First-principles data

NaAgAl2S4 in I-42m by HSE => calculated least direct gap 3.30 eV, calculated band gap with spin-orbit coupling 3.21 eV
monoclinic Au2ScO4 (gold scandium oxide) in C2/c by HSE => calculated least direct gap 1.84 eV, calculated band gap with spin-orbit coupling 1.75 eV
triclinic VO(HPO4)·4H2O in P-1 by HSE => calculated least direct gap 4.06 eV
orthorhombic Pb3TiO6 (lead titanium oxide) in Cmc2_1 by HSE => calculated least direct gap 2.15 eV, calculated band gap with spin-orbit coupling 1.93 eV, calculated least direct gap with spin-orbit coupling 2.11 eV
monoclinic MnAlBr6 (manganese aluminum bromide) in C2/m by HSE => calculated least direct gap 1.11 eV
monoclinic SbS6IF6 in P2/c by r2SCAN+rVV10 => calculated least direct gap 1.79 eV, calculated band gap with spin-orbit coupling 1.78 eV
rhombohedral CoMn4O8 (cobalt manganese oxide) in R-3m by HSE => calculated least direct gap 2.21 eV
elpasolite BiAgCs2Br6 by GW (G0W0 from r2SCAN) => calculated least direct gap 3.82 eV, quasiparticle weight at valence top 0.77, quasiparticle weight at conduction bottom 0.79, calculated band gap with spin-orbit coupling 2.35 eV, calculated least direct gap with spin-orbit coupling 3.02 eV; vs experiment: band gap 1.95 eV (double perovskite); BiAgCs2Br6 (Fm-3m): smallest direct gap 2.5 eV (film, optical absorption)